[HSE06] B-V2O5 (C2/c), Ni substituting for V, 1 in 8: theoretical widest gap near the Fermi level = 2.000 eV, theoretical gap between filled and empty levels = 2.000 eV, net spin moment of the cell = 1 μB, largest spin moment on one atom = 0.866 μB [experiment: undoped V2O5 (orthorhombic Pmmn): optical gap = 2.11 eV (powder, 300 K, UV-vis diffuse reflectance)]
[HISS] Y₂H₂ClI₃ (#156), I_Cl (q = 0) defect, simulation box of 32 atoms: theoretical widest gap near the Fermi level = 4.230 eV, theoretical gap between filled and empty levels = 4.230 eV
[PBEsol] Mg₂BaS₃ (#71), S_Mg (q = 0) defect, simulation box of 30 atoms: theoretical widest gap near the Fermi level = 1.849 eV, theoretical gap between filled and empty levels = 1.849 eV
[HSE06] rhombohedral Al₄C₃ (#166), Re_Al defect (4-fold site), 1 out of 28 (remark: doubtful): theoretical widest gap near the Fermi level = 1.169 eV [experiment: undoped Al4C3 (R-3m): band gap = 2.3 eV (single crystal, optical absorption)]
[r²SCAN+D3(BJ)] ordered BiSbS₀.₅Te₂.₅, V_Te (q = 0) defect (site 3 of 5) in a sheet, simulation box of 20 atoms: theoretical widest gap near the Fermi level = 0.539 eV, theoretical gap between filled and empty levels = 0.539 eV
[r2SCAN] PbTi₂Ba₃O₉ (#38), V_Ti (q = 0) defect, simulation box of 30 atoms (remark: doubtful): theoretical widest gap near the Fermi level = 0.246 eV
[r2SCAN] Al₃PSb₂ (#6): theoretical widest gap near the Fermi level = 0.995 eV, theoretical gap between filled and empty levels = 0.995 eV
[HISS] InCuBrI₃ (#1), Ga_In defect, 1 out of 5: theoretical widest gap near the Fermi level = 3.124 eV, theoretical gap between filled and empty levels = 3.124 eV
[r2SCAN] TiIn₂O₅ (#63), S_O defect (2-fold site), 1 out of 30: theoretical widest gap near the Fermi level = 2.709 eV, theoretical gap between filled and empty levels = 2.709 eV
[HSE06] TiSrSi₂O₇ (#63), Fe_Si defect, 1 out of 8: theoretical widest gap near the Fermi level = 2.289 eV, theoretical gap between filled and empty levels = 2.289 eV, net spin moment of the cell = 4 μB, largest spin moment on one atom = 3.195 μB
[DD-r²SCANH] AlSBr (C2/m): theoretical widest gap near the Fermi level = 5.604 eV, theoretical gap between filled and empty levels = 5.604 eV
[HSE06+D3(BJ)] MoSTe (#62): theoretical widest gap near the Fermi level = 1.076 eV, theoretical gap between filled and empty levels = 1.076 eV
[HISS] ordered In₀.₇₅Al₀.₂₅As₀.₇₅Sb₀.₂₅ (#6): theoretical widest gap near the Fermi level = 0.888 eV, theoretical gap between filled and empty levels = 0.888 eV
[PBEsol] Sr₃SeF₃ (#148): theoretical widest gap near the Fermi level = 1.893 eV, theoretical gap between filled and empty levels = 0.768 eV
[HSE06] KInO2 (R-3m), neutral Li interstitial, 28-atom cell: theoretical widest gap near the Fermi level = 3.545 eV, theoretical gap between filled and empty levels = 0.000 eV
[HSE06] SrSnGeO5 (C2/c): theoretical widest gap near the Fermi level = 4.349 eV, theoretical gap between filled and empty levels = 4.349 eV
[HSE06] chalcopyrite ZnGeP₂, Sn_Ge defect, 1 out of 16: theoretical widest gap near the Fermi level = 1.887 eV, theoretical gap between filled and empty levels = 1.887 eV [experiment: undoped ZnGeP2 (chalcopyrite, I-42d): band gap = 2.2 eV (298 K)]
[DD-r²SCANH] ZrFe₂O₅ (#63), V_O (q = 0) defect (next to 2 Fe and 2 Zr), simulation box of 48 atoms (remark: doubtful: the result may owe much to the strain of another method's geometry): theoretical widest gap near the Fermi level = 1.317 eV, theoretical gap between filled and empty levels = 0.546 eV
[HSE06] Mg2Cd5Se2Te5 (Cm), neutral Se vacancy (next to 1 Cd and 3 Mg), 42-atom cell: theoretical widest gap near the Fermi level = 1.677 eV, theoretical gap between filled and empty levels = 1.677 eV
[PBEsol] ordered PbSe₀.₂₅Te₀.₇₅ (#166): theoretical widest gap near the Fermi level = 0.439 eV, theoretical gap between filled and empty levels = 0.439 eV
[GW (G₀W₀@HSE06)] HfTi3O8 (Immm): theoretical widest gap near the Fermi level = 3.877 eV, theoretical gap between filled and empty levels = 3.877 eV
[DSH] ordered Sn₀.₅Ge₂Si₀.₅N₄ (#216): theoretical widest gap near the Fermi level = 3.735 eV, theoretical gap between filled and empty levels = 3.735 eV
[HSE06] In5GaP2As4 (P3m1), neutral Ga-on-In antisite (site 2 of 5), 36-atom cell: theoretical widest gap near the Fermi level = 0.438 eV, theoretical gap between filled and empty levels = 0.438 eV
[HSE06] hexagonal ZnTe (#186), Mg_Zn defect, 1 out of 18: theoretical widest gap near the Fermi level = 2.204 eV, theoretical gap between filled and empty levels = 2.204 eV [experiment: ZnTe (P63mc): band gap = 2.3 eV (nanostructure, micro-photoluminescence of single nanowires at room temperature)]